DFT results

## V$_{4}$Na$_{2}$O$_{9}$ (P4/n)
r2SCAN+U+rVV10 results
net moment: 0.0 μB per atom

## Ca3Fe7O13 (Cm)
r2SCAN+U results
largest atomic moment: 3.69 μB
magnetisation: 0.00 T
lead of parallel spins over the best other order: -245 meV per magnetic atom

## CaPoF$_{6}$ (P4$_{2}$/m)
HSE06 results
net moment: 0.0 μB per atom

## BaTeF$_{6}$ (R$\bar{3}$m)
HSE06 results
computed band gap: 5.2 eV

## Ru$_{3}$Sc$_{3}$P$_{2}$N (P$\bar{6}$2m)
PBE results
energy of formation: -0.8 eV per atom

## Eu2H2S (P-3m1)
r²SCAN results
density: 5.93 g/cm³
energy above competing phases: 20 meV/atom
cohesive energy: 3.77 eV/atom
states at Fermi level: 0.54 per eV per atom

## ZrBaN$_{2}$ (P4/nmm)
PBE results
density: 5.78 g/cm³
energy above competing phases: -126 meV/atom
cohesive energy: 5.95 eV/atom

## V$_{2}$HfH$_{4}$ (I4$_{1}$/a)
PBEsol+DMFT at 600 K with a fixed double counting, paramagnetic results
paramagnet's gap by DMFT: 0.0 eV
mass enhancement by DMFT: 1.2
electronic heat capacity coefficient γ by DMFT, per formula unit: 11.0 mJ/(mol K²)
largest instantaneous local moment along one axis by DMFT: 1.89 μB
paramagnet's largest lasting local moment along one axis by DMFT: 0.2 μB

## β-tridymite-type BeF$_{2}$
r²SCAN results
density: 1.73 g/cm³
energy above competing phases: 22 meV/atom
cohesive energy: 5.33 eV/atom
experimental value: BeF2 (amorphous): density = 1.986 g/cm³ (298 K); BeF2 (phase not stated): cohesive energy = 1502 kJ/mol (atomization energy of the solid, per formula unit)

## Hg$_{3}$Cl$_{2}$ (I4/mmm)
HSE06 results
computed band gap: 2.5 eV

## RbZn4SbAs2 (R-3m)
r²SCAN results
net moment: 0.0 μB per atom

## BaZnBiSb (Cmcm), no spin
r²SCAN results
density: 7.02 g/cm³
cohesive energy: 2.80 eV/atom
states at Fermi level: 0.10 per eV per atom

## Pb2FeReO6 (P4/mmm)
r2SCAN+U results
energy of formation: -1.5 eV per atom

## IrCa$_{5}$Si$_{2}$ (Fmmm)
r²SCAN results
energy of formation: -0.5 eV per atom

## Os$_{4}$Sr$_{11}$O$_{24}$ (I4$_{1}$/a)
r2SCAN+rVV10 results
remark: the magnetic order is undecided
largest atomic moment: 0.82 μB
magnetisation: 0.04 T
lead of parallel spins over the best other order: -5 meV per magnetic atom

## CaSiO$_{4}$H$_{2}$ (Cc)
r2SCAN+rVV10 results
energy of formation: -2.5 eV per atom

## FeNiOF$_{3}$ (P$\bar{4}$2$_{1}$m)
r2SCAN+U results
energy of formation: -2.2 eV per atom

## CsBa2ZrS4F (I4/mcm)
r²SCAN results
volume: 30 Å³ per atom

## MoTi$_{3}$ (Fm$\bar{3}$m)
PBE results
density: 6.00 g/cm³
energy above competing phases: 51 meV/atom
cohesive energy: 5.53 eV/atom
states at Fermi level: 1.76 per eV per atom

## PdSe$_{2}$Cl$_{6}$ (P$\bar{1}$)
HSE06 results
computed least direct gap: 2.93 eV

## ReO$_{2}$ (I4/m)
r²SCAN results
shear modulus: 85 GPa
Young's modulus: 225 GPa

## Be$_{2}$KF$_{5}$ (C2)
r2SCAN+rVV10 results
density: 2.54 g/cm³
energy above competing phases: -3 meV/atom
cohesive energy: 5.10 eV/atom

## GdBrCl (R3m)
r2SCAN+rVV10 results
energy of formation: -2.2 eV per atom

## MnCoPN$_{3}$ (Cc)
r2SCAN+rVV10 results
volume: 10 Å³ per atom

## SnCdTeO$_{6}$ (P312)
r2SCAN+rVV10 results
net moment: 0.0 μB per atom

## Pt$_{2}$Gd (Pnma)
r²SCAN results
remark: the magnetic order is undecided
net moment: 2.4 μB per atom
experimental value: Pt2Gd (Fd-3m): net moment = 2.33 μB/atom (roughly, by magnetic measurements)

## Fe$_{5}$Ba$_{2}$O$_{10}$ (R3)
the learned potential PET-OMATPES, at its own relaxed structure and not DFT's results
volume in a learned potential, at its own relaxed structure: 13.43 Å³ per atom
formation energy in a learned potential, at its own relaxed structures: -1.763 eV per atom
energy above rivals in a learned potential, at its own relaxed structures: 184 meV per atom

## MnKCl$_{3}$ (Imma)
r2SCAN+U+rVV10 results
largest atomic moment: 4.46 μB
magnetisation: 0.00 T
lead of parallel spins over the best other order: -38 meV per magnetic atom
experimental value: MnKCl3 (α, Pnma): ordered moment = 4.6 μB (for Mn)

## FeSc$_{2}$O$_{5}$H (P3m1)
r2SCAN+rVV10 results
density: 3.88 g/cm³
energy above competing phases: 52 meV/atom
cohesive energy: 6.12 eV/atom

## ZrAc$_{2}$O$_{4}$I$_{2}$ (I4/mmm)
r2SCAN+rVV10 results
volume: 22 Å³ per atom

## TaHfN$_{3}$ (Pnma)
HSE06 results
computed least direct gap: 2.18 eV

## PdCdCs$_{2}$F$_{6}$ (I4/mmm)
r²SCAN results
volume: 19 Å³ per atom